First-principles data

Calculations on hexagonal TaWS2Te2 (space group P-6m2) with PBE+D3(BJ) yield a volume per atom of 21 Å^3/atom.
Calculations on La2Ti2O7 pyrochlore with r2SCAN0 yield a calculated minimum direct energy gap of 5.409 eV. Measurements on La2Ti2O7 (P21) find an optical gap of 4.05 eV (from a Tauc plot, at an unstated temperature, by diffuse reflectance, on a powder).
Calculations on trigonal Al4In7GaN12 (space group P3m1) with PET-OMat-S (machine-learned potential) yield a ΔH_f of -0.4 eV/atom.
With GGA-PBE, we obtain for tetragonal RbCuTiN2 (space group P-4m2) (-1.5% [100] uniaxial strain) a hole conductivity effective mass (directional harmonic mean) of 1.378 m_e.
Calculations on ZrO2 (space group P42/nmc) with PET-OMAD-S (machine-learned potential) yield a volume per atom of 11 Å^3/atom. Experiment gives it a volume of 11.16 Å³/atom (diffraction).
With PW91, we obtain for trigonal CoNi2Si6 (space group P-3m1) a D(E) averaged from about 0.2 eV below to about 0.2 eV above E_F of 0.205 states/eV per atom.
Calculations on NaTlO (space group P63mc) (+1% biaxial strain in the (0001) plane, other dimensions held) with PET-OMat-S (machine-learned potential) (remark: without LO-TO splitting) yield a highest phonon wavenumber at q = 0 (without LO–TO splitting) of 389 1/cm.
Calculations on Ca2FeMoBi4 (space group P-4m2) (at 4.5 GPa) with GGA-PBE yield a volume strain ε_V of -7.767 %.
With r²SCAN, we obtain for tetragonal Sr2TiNbO6 (space group P4/mmm) (biaxially strained by +3% in the (001) plane) a unit cell dimension a of 5.784 angstrom, a length of lattice vector c of 3.926 angstrom, a ρ of 5.209 g/cm3, a mean nearest-neighbour distance of 2.169 angstrom, a shortest O–neighbor distance in the first coordination shell of 1.963 angstrom and a maximum distance from O to its first-shell neighbors of 2.049 angstrom.
Calculations on monoclinic Mg2GeSiO6 (space group Cc) (biaxially strained by +2.4% in the (010) plane) with r²SCAN yield a calculated minimum direct energy gap of 4.142 eV.
With GGA-PBE, we obtain for cubic Y6PtNi12Au4 (space group Im-3m) a largest local spin magnetic moment μ_spin of 0.000 Bohr magnetons.
With LDA, we obtain for orthorhombic WMo (space group Cmmm) a ΔH_f of 0.0 eV/atom.
With PET-OMat-S+D3(BJ) (machine-learned potential), we obtain for 3R-GaSe a volume per atom of 24 Å^3/atom. When GaSe (P63/mmc) is measured, the volume is 24.24 Å³/atom (diffraction).
Calculations on rhombohedral LiAuF6 (space group R-3) (+1.6% biaxial strain parallel to (0001), zero out-of-plane strain) with HSE06@PBE yield a calculated minimum direct energy gap of 4.381 eV.
With HSE06@PBE, we obtain for cubic SrSnO3 (space group Pm-3m) (keeping the BaSnO3 lattice) a calculated energy gap of 2.0 eV. Measurements on unstrained SrSnO3 (orthorhombic perovskite, Pnma) find a band gap of 4.27 eV (indirect).
Calculations on rhombohedral CuInS2 (space group R3m) with GGA-PBE yield a ρ of 4.981 g/cm3, a mean nearest-neighbour distance of 2.392 angstrom, a unit cell dimension a of 3.888 angstrom, a length of lattice vector c of 18.52 angstrom and a minimum distance from Cu to any other atom of 2.305 angstrom. In the lab, CuInS2 (chalcopyrite, I-42d) shows a density of 4.75 g/cm³.
With HSE06@PBE, we obtain for CdZn3S2Se2 (space group P3m1) (-2.4% biaxial strain in the (0001) plane) a calculated energy gap of 1.5 eV.
With GGA-PBEsol, we obtain for cubic In2Ge2O7 (at a pressure of 6 GPa) (remark: without LO-TO splitting) a highest phonon wavenumber at q = 0 (without LO–TO splitting) of 812 1/cm.
With GGA-PBEsol, we obtain for tetragonal Ba2ZrSnO6 (space group P4/mmm) (+1.5% [001] uniaxial strain) a lowest q = 0 optical phonon frequency ν_opt (minus sign if imaginary) of 81.99 1/cm, an average high-frequency dielectric constant of 4.791, a mean long-wavelength refractive index of 2.189 and an extraordinary minus ordinary refractive index of 0.007.
Calculations on tetragonal WMoO6 (space group P4mm) with PET-MAD-S 1.6 (machine-learned potential) (remark: without LO-TO splitting) yield a highest phonon wavenumber at q = 0 (without LO–TO splitting) of 992 1/cm.
Calculations on demicheleite-(Br) (BiSBr) (space group Pnma) with r2SCAN+D3(BJ) yield a m_e* of 0.42 m_e.
With PET-MAD-S 1.6 (machine-learned potential), we obtain for LiPSe2 (space group Cc) an elastic Debye temperature θ_D of 238.4 K.
Calculations on tetragonal CaIn2Si2 (space group P4mm) (biaxially strained by +1% in the (001) plane) with GGA-PBEsol yield a volume per atom of 27 Å^3/atom.
With GGA-PBE, we obtain for orthorhombic Ta2NbAl9 (space group Fmmm) a volume per atom of 16 Å^3/atom.
With GGA-PBE, we obtain for rhombohedral Al2O3 (space group R3m) a volume per atom of 9 Å^3/atom. In the lab, Al2O3 (R-3c) shows a volume of 8.49 Å³/atom (diffraction).
With PET-OMat-S (machine-learned potential), we obtain for monoclinic WSMoO9 (space group P2/m) an incompressibility of 154 GPa.
With PET-OMAD-S (machine-learned potential), we obtain for tetragonal RbCd2AsTe (space group I-4m2) a volume per atom of 36 Å^3/atom.
Calculations on Sc2AlN3 (space group Immm) with GGA-PBEsol yield an incompressibility of 222 GPa.
With HSE06@PBE, we obtain for a two-dimensional (2D) nanosheet of GeNBr a valence band maximum below the vacuum level of 7.2 eV.
With LDA, we obtain for Ca2AsCl (space group P3m1) an average high-frequency dielectric constant of 5.261.
With r²SCAN, we obtain for orthorhombic TaNbAsP (space group Imm2) a maximum distance from Ta to its first-shell neighbors of 2.616 angstrom.
Calculations on RhCo2Cu2B2 (space group Pbam) with GGA-PBE yield a total magnetic moment per atom of 0.0 Bohr magnetons per atom.